Simulation summary

[PET-OMat-S (machine-learned potential)] URuGa5 (space group P4/mmm), +0.8% uniaxial strain along [001]: energy relative to the unstrained cell = 0.356 meV/atom, uniaxial stress, positive in tension = 0.762 GPa
[r2SCANh] SnZrHf2S8 (space group P1, #1): theoretical smallest direct gap = 1.718 eV
[GGA-PBEsol] BaNiO3 (barium nickelate) (space group P63mc, #186), +1% biaxial strain in the (10-10) plane: volume = 13.1 Å³ per atom [observed: unstrained BaNiO3 (P63mc): volume = 13.20 Å³/atom (diffraction)]
[r²SCAN] ZrLaN2 (space group R-3m, #166), +2.25% biaxial strain in the (0001) plane, other dimensions held: density of states within about 0.2 eV of the Fermi level = 0.271 states/eV per atom, mean Fermi velocity = 7.363 10⁵ m/s, energy relative to the unstrained cell = 17.64 meV/atom, mean in-plane stress, positive in tension = 8.461 GPa
[GGA-PBEsol] full-Heusler AlCo2Mn: orbital moment of the most magnetic element = 0.015 μB
[GGA-PBEsol] InMn5 (space group Cmmm, #65), +2% uniaxial strain along [010]: net magnetic moment = 0.56 μB per atom
[GGA-PBEsol] CsTlMg2Sb2 (space group P-3m1): volume = 32.6 Å³ per atom
[HSE] Rb4F3Br (space group Pmmm), on the lattice of Cs4F3Br (remark: doubtful): hole mass (harmonic mean over directions) = 2.265 m_e
[GGA-PBEsol] Hf3V2C2N3 (space group R3m): formation energy = -1.25 eV per atom
[BEEF-vdW] Cu5La (space group F-43m, #216): volume = 16.2 Å³ per atom
[PBE0] AlSiTe3 (space group C2/m, #12): theoretical band gap = 2.36 eV
[WC] MoLuN2 (space group R-3m, #166) (remark: doubtful: it includes the strain energy of another functional's geometry): formation energy = -1.14 eV per atom
[r²SCAN] La4Zn2In (space group R-3m): volume = 29.8 Å³ per atom
[TM] In4NPBi2 (space group P3m1, #156), at 2 GPa (remark: doubtful): density of states within about 0.2 eV of the Fermi level = 0.449 states/eV per atom
[GGA-PBEsol] ZrV2MgO6 (space group R3, #146), spins alternating (0001) planes: density of states within about 0.4 eV of the Fermi level = 0.695 states/eV per atom, spin polarisation near the Fermi level = -1.75 %, largest spin moment on one atom = 1.471 μB, energy relative to the ferromagnetic start = 113.7 meV per V atom
[GGA-PBEsol] NbK3O4 (space group I-42m, #121) (remark: without LO-TO splitting): highest zone-center phonon frequency = 802 cm⁻¹
[PBEsol+U+SOC] VS2 (vanadium disulfide) (space group Pa-3, #205), spins parallel: net magnetic moment = 1.00 μB per atom
[r2SCAN+D3(BJ)] Sb4S3Se2Te (space group P3m1): formation energy = -0.26 eV per atom
[rVV10] Re2Sn2S3Te5 (space group P3m1, #156): volume = 26.1 Å³ per atom
[MEAM (force field)] FeCr3 (space group Cmcm, #63): volume = 11.9 Å³ per atom
[LDA+U] CoB2PbO6 (space group R-3, #148): net magnetic moment = 0.30 μB per atom
[GGA-PBEsol] CuRh6Mg (space group C2/m, #12): formation energy = -0.07 eV per atom
[rVV10] C12H14Cl4N4O2Pt (space group P-1), at 1.5 GPa (remark: doubtful): mean electron effective mass = 2.92 electron masses
[r2SCAN+SOC] FeYB (space group P4/nmm, #129), at 16 GPa: net magnetic moment = 0.20 μB per atom
[GGA-PBEsol] Sr2ZrNi3Sb4 (space group P-4m2): density = 7.065 g/cm³, mean distance to the nearest neighbour = 2.773 Å, lattice constant a = 4.458 Å, lattice constant c = 10.99 Å, mean distance from the Ni site to its first shell of neighbours = 2.625 Å
[MS1] Al4Ga2Sb5P (space group P3m1, #156): hole mass (harmonic mean over directions) = 0.157 m_e, median energy of the optical transitions = 3.857 eV
[AM05] Al2Nb5Ti (space group P-4m2, #115): formation energy = -0.19 eV per atom
[GGA-PBEsol] NbAl4C5 (space group I4/m, #87), on the lattice of Hf4NbC5: density of states within about 0.2 eV of the Fermi level = 0.553 states/eV per atom
[GGA-PBEsol] IrCoF6 (space group P3, #143): formation energy = -1.55 eV per atom
[LDA] Cd8SeTe7 (space group Pmm2, #25): mean electron effective mass = 0.05 electron masses
[r²SCAN] Cs2SI2Br4 (space group I4/mmm, #139): mean electron effective mass = 0.33 electron masses
[AM05] ZnMnAgAsTe4 (space group I-4, #82): theoretical band gap = 0.37 eV